[DFT-PBE] face-centered cubic Co: lattice constant a = 3.515 Å, density = 9.012 g/cm³, mean distance to the nearest neighbour = 2.486 Å; vs expt.: a = 3.55 Å (fcc (β), 293 K), density = 8.8 g/cm³ (fcc, 298 K)
[DFT-PBEsol] hexagonal close-packed Ag: lattice constant a = 2.849 Å, lattice constant c = 4.736 Å, density = 10.76 g/cm³, mean distance to the nearest neighbour = 2.849 Å; vs expt.: a = 2.93, c = 4.79 Å (diffraction); Ag (Fm-3m): density = 10.5 g/cm³ (pure)